Q: What does PBEsol give for trigonal ordered Ge0.75Si0.25 (space group P3m1)?
A: The lattice constant a is 3.966 Å, the lattice constant c is 13.01 Å, the density is 4.612 g/cm³ and the mean distance to the nearest neighbour is 2.422 Å.

Task: estimate the PBE result for rhombohedral GaAlO3 (space group R-3).
Answer: lowest optical phonon at the zone centre (negative if imaginary) 167.4 cm⁻¹

Task: estimate the PBE result for rhombohedral Sc2PbSnO6 (space group R3).
Answer: hole mass (harmonic mean over directions) 2.915 m_e

As measured, Ca (Fm-3m) at ambient pressure has a volume of 43.93 Å³/atom (298 K, diffraction).
Task: estimate the MEAM (force field) result for fcc Ca (space group Fm-3m) (at 8 GPa).
Answer: volume 34.0 Å³ per atom

Q: What does PW91 give for tetragonal Sc2MnS4Cl2 (space group I4/mmm) (+1.5% shear, axes [110] and [001])?
A: The magnetic moment is 0.33 μB per atom.

Q: What does SevenNet-0 (machine-learned potential) give for trigonal Cd2HgSeTe2 (space group P3m1)?
A: The formation energy is -0.41 eV per atom.

Task: estimate the PBE+D3(BJ) result for HfSn3S8 (space group P2/m).
Answer: density 4.890 g/cm³, mean distance to the nearest neighbour 2.565 Å, lattice constant a 6.353 Å, lattice constant b 3.645 Å, lattice constant c 11.60 Å and β of the conventional cell 90.80 °

Task: estimate the r2SCAN result for monoclinic Sr3ScMnO6 (space group C2/c).
Answer: largest spin moment on one atom 3.660 μB